We ran HSE06 on WTiCrC3 (space group P-6m2) (P-6m2 order with 0% unlike pairs) (remark: doubtful: it includes the strain energy of another functional's geometry) and found that its formation energy is 0.08 eV per atom.

We ran HSE06 on V2PtNi3 (space group P4/mmm) and found that its formation energy is -0.06 eV per atom.

We ran SevenNet-0 (machine-learned potential) on NaLi3Nb4O12 (space group Im-3m) and found that its formation energy is -2.36 eV per atom.

We ran LDA on Hf5VC6 (space group C2/m) (remark: doubtful: it includes the strain energy of another functional's geometry) and found that its formation energy is -0.91 eV per atom.

When Sc2Ir2Zn (space group Immm) is calculated with r2SCAN, the formation energy is -0.88 eV per atom.

When natrochalcite-type RbH3Cu2S2O10 is calculated with SevenNet-0 (machine-learned potential) (remark: not the ground state), the formation energy is -1.24 eV per atom.

When In3Ga4P3As4 (space group R3m) is calculated with r2SCAN, the formation energy is -0.39 eV per atom.

When Ba2Pd2SeS3 (space group C2) is calculated with r2SCAN, the formation energy is -1.43 eV per atom.

When C4H6N2Te3 (space group P2_1/c) is calculated with LDA (remark: doubtful: it includes the strain energy of another functional's geometry), the formation energy is 0.19 eV per atom.

In the lab, SrO (Fm-3m) shows a formation enthalpy of -141.1 kcal/mol, or -3.059 eV/atom (298 K). We ran RPA@r2SCAN on rock-salt SrO (space group Fm-3m) and found that its formation energy is -3.03 eV per atom.

When Ag2MnWO6 (space group R3) is calculated with LAK (remark: doubtful: it includes the strain energy of another functional's geometry), the formation energy is -1.69 eV per atom.

We ran PBEsol on Pb3ZnTe4 (space group P-43m) and found that its formation energy is -0.12 eV per atom.

We ran PBEsol on AlPSSe3 (space group P1) and found that its formation energy is -0.41 eV per atom.

We ran vdW-DF-C09 on Li2TiCl6 (space group P-31m) and found that its formation energy is -2.15 eV per atom.

We ran r2SCAN on In4NSb3 (space group I222) (remark: doubtful: it includes the strain energy of another functional's geometry) and found that its formation energy is 0.22 eV per atom.

We ran HSE06 on BaSrLa2N2O2 (space group R3m) (R3m order with 30% unlike pairs) and found that its formation energy is -1.98 eV per atom.

We ran HSE06 on Ca3Hg3As2Sb (space group P-62m) (remark: doubtful: it includes the strain energy of another functional's geometry) and found that its formation energy is -0.65 eV per atom.

We ran HSE06 on U2W (space group I4/mmm) and found that its formation energy is 0.24 eV per atom.

We ran HSE06 on Ge3NO4F3 (space group R3) (remark: doubtful: it includes the strain energy of another functional's geometry) and found that its formation energy is -1.17 eV per atom.

When Lu5FeAg4 (space group P4/mmm) is calculated with MACE-MPA-0 (machine-learned potential), the formation energy is -0.27 eV per atom.

We ran PBEsol on Ta2VFe3 (space group P6_3/mmc) and found that its formation energy is -0.27 eV per atom.

Experimentally, Mo2N (I41/amd) has a formation enthalpy of -81.9 kJ/mol (at 298 K, by combustion calorimetry). We ran r2SCAN on Mo2N (space group I41/amd) and found that its formation energy is -0.32 eV per atom.

We ran PBEsol on Ca2CoAlO6 (space group C2/m) and found that its formation energy is -2.33 eV per atom.

When Na6ZnSn2 (space group C2/m) is calculated with r2SCAN, the formation energy is -0.23 eV per atom.

We ran BEEF-vdW on Ba2RuZnO6 (space group Fm-3m) (remark: not the ground state) and found that its formation energy is -1.92 eV per atom.

When Zr4S2Se5Te (space group P3m1) is calculated with rev-vdW-DF2, the formation energy is -1.39 eV per atom.

When GaBiS4 (space group Cmmm) is calculated with PBEsol, the formation energy is -0.03 eV per atom.

We ran SevenNet-0 (machine-learned potential) on Y8Te3 (space group R-3m) and found that its formation energy is -0.67 eV per atom.

We ran LDA on CaTiS3 (space group Pm-3m) and found that its formation energy is -1.62 eV per atom.

We ran PBEsol on Mg2LaNi (space group Cmcm) and found that its formation energy is -0.22 eV per atom.

We ran rev-vdW-DF2 on V2TeSe6 (space group P-31m) and found that its formation energy is -0.38 eV per atom.

When In3Al2N2P3 (space group R3m) is calculated with GAM, the formation energy is 0.14 eV per atom.